Computed values

## LaTi2GaC [P4/mmm]
WC results
calculated energy gap: 0.00 eV

## Nb$_{5}$MoN$_{6}$ [P-6m2, No. 187]
DFT (r2SCAN) results
volume per atom: 10.6 Å³ per atom

## Mg3Ga2O6 [R3m], -2.4% biaxial strain in the (0001) plane
MACE-MPA-0 (machine-learned potential) results
volume per atom: 11.2 Å³ per atom

## ordered Ca$_{0.5}$Sr$_{0.5}$Se$_{0.5}$Te$_{0.5}$ [R3m, No. 160]
SCAN+rVV10 results
m$_{h}$* (harmonic average over directions): 0.413 m₀

## MgTi2Pt2 [Immm]
DFT (PBEsol) results
remark: without LO-TO splitting
maximum zone-center phonon frequency (no LO-TO splitting): 381 cm-1

## AuCu$_{3}$V$_{2}$Nb$_{4}$ [Amm2, No. 38]
PET-OMAD-S (machine-learned potential) results
volume per atom: 14.9 Å³ per atom

## GaAuMgSe$_{3}$ [Cm, No. 8]
PET-MAD-S 1.6 (machine-learned potential) results
K$_{0}$: 49 GPa

## Ca2Ta2O7 [Fd-3m], at 5 GPa
DFT (r2SCAN) results
volume per atom: 12.5 Å³ per atom
experiment: Ca2Ta2O7 (Fd-3m) at ambient pressure: volume = 12.67 Å³/atom (diffraction)

## Ga$_{2}$Al$_{2}$Ba [I4/mmm, No. 139], lattice parameters set to BaAl$_{2}$Sn$_{2}$ values
rev-vdW-DF2 results
D(E) averaged from about 0.2 eV below to about 0.2 eV above E$_{F}$: 0.518 states/eV per atom

## Ca2AuO2Br [R-3m]
DFT (PBEsol) results
elastic stiffness constant C$_{33}$: 112.2 GPa
elastic stiffness constant C$_{44}$: 16.89 GPa
isotropic Poisson ratio (VRH): 0.338
polycrystalline P-wave velocity: 4.093 km/s
transverse wave speed c$_{T}$ in a polycrystalline solid: 2.023 km/s
Debye characteristic temperature from elastic data: 251.4 K

## TiW3 [Immm]
SevenNet-0 (machine-learned potential) results
volume per atom: 16.0 Å³ per atom

## ordered Cd$_{0.2}$Hg$_{0.4}$Zn$_{0.4}$Te [R3m, No. 160]
BLYP results
remark: doubtful: it includes the strain energy of another functional's geometry
E$_{form}$: -0.29 eV atom⁻¹